With DFT-PBE, we obtain for CuGaO2 (copper(I) gallium oxide) (Cmc21) (+0.75% biaxial strain in the (001) plane) a calculated E_gap of 0.00 eV. Experiment gives unstrained CuGaO2 (Pna21) a band gap of 1.47 eV (powder, diffuse reflectance absorption edge).

Calculations on Sb2SSe2 (P3m1) (at 3 GPa) with DFT-HSE06 yield a calculated lowest direct band-gap energy E_dir of 0.442 eV. Experiment gives Sb2SSe2 (alloy, Pnma) a band gap of 1.25 eV (nanostructure, optical absorption).

With PBE+D3(BJ), we obtain for ordered WS1.2Se0.8 (Cm) a hole effective mass (harmonic mean over directions) of 0.709 m_e.

With MACE-MPA-0 (machine-learned potential), we obtain for Bi3Y4Sb (Pm-3m) (+3% shear strain between [110] and [001]) a strain energy of 1.928 meV/atom and a τ_shear of 0.651 GPa.

With DFT-r2SCAN, we obtain for In4BP5 (Cm) (-2% biaxial strain in the (001) plane) a length of lattice vector a of 12.86 Å, a cell length b of 3.881 Å, a cell parameter along the c axis of 9.822 Å, a ρ of 4.755 g/cc, a mean nearest-neighbour (NN) spacing of 2.314 Å and a minimum first-shell coordination distance d_min of In of 2.496 Å.

With PET-OMat-S (machine-learned potential), we obtain for WMoCo6 (P-6m2) a G_Hill of 132.0 GPa, a VRH Young's modulus of 335.1 GPa, a C11 of 433.2 GPa, a C12 of 166.8 GPa, a C13 of 129.7 GPa and a C33 of 461.4 GPa.

Calculations on Sn3As4 (P63/m) with PET-OMAD-S (machine-learned potential) yield a ΔH_f of 0.17 eV per atom.

Calculations on ZrO2 (P42/nmc) (+1% uniaxial strain along [110]) with DFT-PBEsol yield a length of lattice vector a of 3.600 Å, a cell parameter along the c axis of 5.169 Å, a ρ of 6.108 g/cc, a mean nearest-neighbour (NN) spacing of 2.080 Å, a minimum first-shell coordination distance d_min of O of 2.080 Å and a longest center-to-vertex distance in the O coordination polyhedron of 2.080 Å. In the lab, unstrained ZrO2 (tetragonal, P42/nmc) shows a = 5.11 Å (face-centred fluorite-type cell) and a density of 6.13 g/cm³.

Calculations on AlGaO3 (R3m) (-1.6% biaxial strain in the (11-20) plane) with HSE06@PBE yield a calculated E_gap of 4.78 eV. Experimentally, AlGaO3 (alloy, R-3c) has a band gap of 6.45 eV (film, XPS energy-loss onset).

With GW (G0W0@PBE), we obtain for Al2InSb3 (P3m1) (+1% uniaxial strain along [0001], other dimensions held) (remark: doubtful: the step to a band edge, which was taken from another method's bands, may not hold here) a calculated E_gap of 1.11 eV.

With rev-vdW-DF2, we obtain for ordered GeS0.5Se0.5 (P21/m) (+1.5% shear strain between [100] and [010]) a mean nearest-neighbour (NN) spacing of 2.493 Å, a minimum first-shell coordination distance d_min of Se of 2.574 Å and a longest center-to-vertex distance in the Se coordination polyhedron of 2.597 Å.

Calculations on LiInTe2 (P3m1) with DFT (LDA) yield a ΔH_f of -0.52 eV per atom.